InGa3N4 (R3m, No. 160), +3% shear strain between [0001] and [1-100] | PBEsol | calculated min. direct gap: 0.538 eV [observed: In0.25Ga0.75N (alloy, wurtzite, P63mc): band gap = 2.71 eV (film, spectroscopic ellipsometry)]
Au4In3Sb3 (P3m1) | r2SCAN+D3(BJ) (remark: doubtful: it includes the strain energy of another functional's geometry) | formation enthalpy: -0.12 eV atom⁻¹
CaGa2 (P6/mmm) | PBEsol | density of states within about 0.2 eV of the Fermi energy: 0.434 states/eV per atom | avg. Fermi velocity v_F: 7.127 10⁵ m/s
Ag3Sn4 (R-3m) | PET-OMAD-S (machine-learned potential) (remark: without LO-TO splitting) | top zone-centre optical mode: 155 1/cm
FeZnGe2O6 (R3, No. 146) | PET-OMat-S (machine-learned potential) | volume: 10.5 A^3/atom
Rh2AgGe (P4/mmm), P4/mmm order with 67% unlike pairs | SCAN+rVV10 (remark: doubtful: it includes the strain energy of another functional's geometry) | ΔE relative to the Fm-3m configuration: 79.70 meV per atom
CdSnSTe (R3m, No. 160) | SevenNet-l3i5 (machine-learned potential) | volume: 26.6 A^3/atom
Co7NiGe4 (C2/m) | SevenNet-l3i5 (machine-learned potential) (remark: without LO-TO splitting) | top zone-centre optical mode: 277 1/cm